Computed values

In the lab, BaSF (C2/m) shows a band gap of 2.7 eV (optical reflectance). According to DFT (PBE), BaSF (C2/m) has a computed E$_g$ (direct) of 2.45 eV.
At the hybrid DFT (HSE06) level, Li$_2$SrTiO$_4$ (P6$_3$cm) shows a computed E$_g$ (direct) of 5.56 eV, a calculated density of 3.42 g/cm3 and a ΔE vs. competing phases of 35 meV per atom.
According to hybrid DFT (HSE06), FeSc$_3$O$_6$ (Cm) has a computed E$_g$ (direct) of 4.49 eV.
Measurements on CuGaS2 (chalcopyrite, I-42d) find a band gap of 2.5 eV (298 K). According to hybrid DFT (HSE06), CuGaS$_2$ (Pmc2$_1$) has a computed E$_g$ (direct) of 1.90 eV.
At the DFT (r2SCAN) level, Rb$_2$AgBi (Cmcm) shows a computed E$_g$ (direct) of 1.14 eV.
At the DFT (r2SCAN) level, NaLa$_2$PS$_2$ (P$\bar{3}$m1) shows a computed E$_g$ (direct) of 1.70 eV.
According to hybrid DFT (HSE06), K2PdBr6 (Fm-3m) has a computed E$_g$ (direct) of 1.19 eV.
At the DFT (PBE) level, double perovskite LiBa$_2$ReO$_6$ shows a computed E$_g$ (direct) of 2.02 eV.
According to hybrid DFT (HSE06), Ca$_6$HfO$_8$ (Fm$\bar{3}$m) has a computed E$_g$ (direct) of 5.85 eV, a calculated density of 4.19 g/cm3 and a ΔE vs. competing phases of 3 meV per atom.
According to DFT (r2SCAN), CrGeVAsO$_8$ (Imm2) has a computed E$_g$ (direct) of 0.76 eV.
According to hybrid DFT (HSE06), BaSb2O4 (C2/c) has a computed E$_g$ (direct) of 3.34 eV.
According to hybrid DFT (HSE06), K$_3$TiS$_4$ (Pmm2) has a computed E$_g$ (direct) of 1.77 eV.
Experiment gives LaWN3 (R3c) a smallest direct gap of 2.2 eV (powder). At the hybrid DFT (HSE06) level, LaWN$_3$ (Cmcm) shows a computed E$_g$ (direct) of 2.33 eV.
At the hybrid DFT (HSE06) level, AgAuF$_4$ (I4/mcm) shows a computed E$_g$ (direct) of 2.61 eV and a bandgap calculated with spin–orbit coupling (SOC) of 2.51 eV.
At the DFT (PBE) level, KCu$_2$VS$_4$ (Ama2) shows a computed E$_g$ (direct) of 1.17 eV.
At the hybrid DFT (HSE06) level, CdGa2SiAs4 (I-42m) shows a computed E$_g$ (direct) of 1.26 eV.